{"formula": "Ga3P2As", "sg": "Imm2", "case": "-1.2% strain applied along the [001] axis", "xc": "HSE06@PBE", "theoretical electronic band gap [eV]": 1.9}
{"formula": "19H-SiC", "case": "biaxial ε_∥ = +1.5%, (11-20) plane", "experiment": "unstrained SiC (hexagonal, P63mc): band gap = 2.86 eV (single crystal)", "xc": "r2SCAN meta-GGA", "theoretical electronic band gap [eV]": 2.2}
{"formula": "Cs2LiBiBr6", "sg": "Fm-3m", "xc": "PBE0@PBE", "theoretical electronic band gap [eV]": 4.4}
{"formula": "SnSi5", "sg": "I-4m2", "xc": "HSE06@PBE", "theoretical electronic band gap [eV]": 0.8}
{"formula": "KAlF4", "sg": "I-4m2", "case": "+3% shear strain between [100] and [001]", "xc": "DFT (PBEsol)", "theoretical electronic band gap [eV]": 6.4}
{"formula": "Pb3ZrTi2O9", "sg": "Cm", "xc": "DFT (PBEsol)", "theoretical electronic band gap [eV]": 2.1}
{"formula": "BaSrTi2O6", "sg": "P4/mmm", "case": "keeping the BaSrHf2O6 lattice", "experiment": "Ba0.5Sr0.5TiO3 (alloy, Pm-3m): optical gap = 3.05 eV (film, spin-coated at 5500 rpm on Si, annealed at 850 C, Tauc plot from reflectance)", "xc": "HSE06 hybrid DFT", "theoretical electronic band gap [eV]": 2.8}
{"formula": "CsRbI8", "sg": "Pc", "xc": "DFT (PBEsol)", "theoretical electronic band gap [eV]": 1.7}
{"formula": "Ba2LaNbO6", "sg": "Fm-3m", "xc": "DFT (PBE)", "theoretical electronic band gap [eV]": 3.1}
{"formula": "YBi2O4Cl", "sg": "P4/mmm", "case": "+1.5% biaxial strain in the (110) plane", "experiment": "unstrained YBi2O4Cl (P4/mmm): band gap = 2.5 eV (powder, diffuse reflectance)", "xc": "PBE0@PBE", "theoretical electronic band gap [eV]": 3.1}
{"formula": "MgCdSe2", "sg": "I-42d", "xc": "PBEsol+D3", "theoretical electronic band gap [eV]": 1.7}
{"formula": "BiInSe3", "case": "two-dimensional (2D) nanosheet, in-plane uniaxial ε = +1.2%, ⊥ shortest lattice translation", "xc": "HSE06@PBE", "theoretical electronic band gap [eV]": 1.2}